tetragonal CdP2: calculated and measured properties

Volume
- calculated, r²SCAN+rVV10: 23.07 Å³/atom
- measured: 23.04 Å³/atom (diffraction)

Band gap
- calculated, HSE06: 2.13 eV
- calculated, G0W0 from r²SCAN: 2.20 eV
- calculated, r²SCAN+rVV10: 1.61 eV
- measured: 2.06 eV (single crystal, 300 K)
- measured: 2.02 eV (single crystal, 293 K)